DFT results

formula  space group  theory  remark  result  lab value
In3Al5P6Sb2  R3m  DFT-r2SCAN  -  volume 24 Å³ per atom  -
SrW2Si2C  P4/mmm  DFT-PBEsol  -  formation energy -0.3 eV per atom  -
MgLu3N  Pm-3m  DFT-PBEsol  without LO-TO splitting  highest zone-center phonon frequency 362 cm⁻¹  -
rock-salt GaN  Fm-3m  DFT-r2SCAN  without LO-TO splitting  highest zone-center phonon frequency 264 cm⁻¹  GaN (F-43m): highest zone-centre phonon 552 cm⁻¹